FeCuAl in P4/nmm, spins parallel; SCAN+rVV10; largest local spin magnetic moment μ_spin: 2.295 Bohr magnetons
C8H28F6N2O4V2 in P-1, under 0.5 GPa; HSE06+D3(BJ); largest local spin magnetic moment μ_spin: 1.049 Bohr magnetons
KOS2V2 in P4/mmm; LDA (remark: doubtful: differences from other cells or methods may come from unequal k-meshes, smearings or other settings); largest local spin magnetic moment μ_spin: 1.791 Bohr magnetons
wolframite-type MoNiO4 in P2/c; r2SCAN; largest local spin magnetic moment μ_spin: 1.638 Bohr magnetons; median energy of optical transitions: 4.700 eV; vs lab value: MoNiO4 (C2/m): ordered moment 1.62 μB (for Ni, 1.5 K, neutron powder diffraction)
SrVF6 in R-3m, spins ferromagnetic; optB88-vdW; largest local spin magnetic moment μ_spin: 0.904 Bohr magnetons
AlNa2NiO4 in P2/m, under 4 GPa; r2SCAN (remark: not the ground state); largest local spin magnetic moment μ_spin: 0.892 Bohr magnetons
NiO4W in P2/c, biaxially strained by -1% in the (010) plane; LAK; largest local spin magnetic moment μ_spin: 1.690 Bohr magnetons; vs lab value: unstrained NiO4W (P2/c): ordered moment 2.25 μB (single crystal, for Ni, single-crystal neutron diffraction)
F6MnRbV in P312; PBEsol; largest local spin magnetic moment μ_spin: 4.422 Bohr magnetons
CrNa2ScSe4 in P2/m, 120° spiral magnetic order; LDA; largest local spin magnetic moment μ_spin: 2.762 Bohr magnetons; ΔE relative to the FM-initialised state: 7.962 meV per Cr atom
In3Pu in Pm-3m; PBEsol (remark: doubtful: the result may have an error that comes from the set-up or the analysis); largest local spin magnetic moment μ_spin: 5.216 Bohr magnetons
Br6CdCrIn in P312; LDA; largest local spin magnetic moment μ_spin: 2.721 Bohr magnetons; spin-orbit-induced magnetic anisotropy energy (positive for an easy axis): -0.003 meV/atom; K_u: -0.016 MJ/m³; orbital moment of the most magnetic element: 0.018 Bohr magnetons
Rb2MnFeC6N6 in Fm-3m, on the lattice of Cs2MnFeC6N6; HSE06 (remark: doubtful: a control may not isolate what it is meant to, or may not be quite as described); largest local spin magnetic moment μ_spin: 0.993 Bohr magnetons